We ran PBEsol on half-Heusler HfPtGe and found that its VRH Poisson's ratio is 0.324, its polycrystalline longitudinal sound velocity is 4.406 km s⁻¹, its S-wave velocity of the polycrystalline material is 2.250 km s⁻¹ and its Debye temperature from elastic constants is 281.1 K.

We ran PBE on B2 CuSc (Pm-3m, #221) and found that its atomic volume is 17 Å³ per atom. Measurements on it find a volume of 17.26 Å³/atom (diffraction).

We ran LDA on TiHfCN (P3m1) (remark: doubtful: it includes the strain energy of another functional's geometry) and found that its ΔHf is -1.3 eV per atom.

We ran GFN1-xTB (tight binding) on In3AlN4 (R-3m) and found that its atomic volume is 13 Å³ per atom.